DFT results

| Formula | Symmetry | System | expt. | Functional | Result |
|---|---|---|---|---|---|
| Mn2Rb3O8 | R-3m | - | - | r2SCAN | maximum local moment m_max 0.41 Bohr magnetons; volume magnetization μ0M 0.05 T; absolute value of the spin polarization at EF 100 %; min(E_non-FM) − EFM 15 meV per magnetic atom |
| La2ZnZrO6 | P21/c | - | - | HSE06 | computed band gap 5.55 eV |
| alpha-NaVO3 | C2/c | - | NaVO3 (Cc): volume = 13.74 Å³/atom (diffraction) | r2SCAN+U | volume per atom 13.8 A^3/atom |
| Cr2TlKF6 | I422 | - | - | r2SCAN+U | maximum local moment m_max 3.10 Bohr magnetons; volume magnetization μ0M 0.00 T; min(E_non-FM) − EFM -3 meV per magnetic atom |
| Fe4TeSe5 | P1 | - | - | HSE06 | computed smallest valence-to-conduction band separation at the same k-point 1.35 eV |
| ScTa2C2 | R-3m | - | - | r2SCAN | net magnetic moment μ 0.00 μB/atom |
| tetragonal CrRbF3 perovskite | I4/mcm | - | - | r2SCAN | volume per atom 15.3 A^3/atom |
| CaGeO3 | C2/c | - | - | r2SCANh | net magnetic moment μ 0.00 μB/atom |
| PdCl2 | P21/c | - | PdCl2 (phase not stated): formation enthalpy = -0.593 eV/atom (298 K) | PBE | ΔEf -0.53 eV per atom |
| ZrYO2N | Pnma | - | - | HSE06 | computed band gap 3.21 eV |
| Be2NaK3F8 | P-3m1 | - | - | PBE | ΔEf -3.06 eV per atom |
| InTlBr2 | Amm2 | - | - | HSE06 | computed band gap 2.05 eV |
| K2PtCl6-type HfRb2Cl6 | - | - | - | r2SCAN+rVV10 | volume per atom 28.0 A^3/atom |
| Sn2AuMn | P-3m1 | - | - | r2SCAN | net magnetic moment μ 0.00 μB/atom |
| TlMoCl4 | P-1 | - | - | r2SCAN+rVV10 | net magnetic moment μ 0.00 μB/atom |
| 3R-CrAgO2 | - | start: HSE06 | band gap = 1.68 eV | G0W0@HSE06 | QP energy gap Eg from HSE06-based G0W0 3.44 eV; G0W0/HSE06 lowest spin-allowed direct bandgap 3.80 eV; energy separation between spin-up and spin-down conduction band minima from one-shot GW on HSE06 0.00 eV; valence band edge spin splitting (HSE06+G0W0) 0.00 eV |
| ZnBrCl | Pmm2 | - | - | r2SCAN+rVV10 | computed smallest direct bandgap minus fundamental bandgap of an isolated layer 0.17 eV; monolayer ionization potential 7.14 eV; ΔE_vac across an isolated layer 0.19 eV; computed bandgap difference ΔEg (isolated layer minus bulk crystal) 0.53 eV; net magnetic moment per unit area of a freestanding monolayer 0 μB per nm² |
| LiCN | P4/nmm | - | - | rev-vdW-DF2 | net magnetic moment μ 0.00 μB/atom |
| MoV2 | Fmmm | - | - | r2SCAN | volume per atom 14.0 A^3/atom |
| Sc4BeSi5 | P4/m | - | - | r2SCAN | ΔEf -0.60 eV per atom |
| NaMnPO4 | R-3 | transition: Néel | - | r2SCAN+U fit to orders, Monte Carlo | Néel temperature from energy mapping 123 K |
| Ni3Se2S4 | P21/c | - | - | r2SCAN | volume per atom 18.4 A^3/atom |
| TiMn2O6 | C2/m | - | - | r2SCAN+U | ΔEf -2.31 eV per atom |
| CoBa2As2 | C2/m | - | - | r2SCAN+rVV10 | volume per atom 29.3 A^3/atom |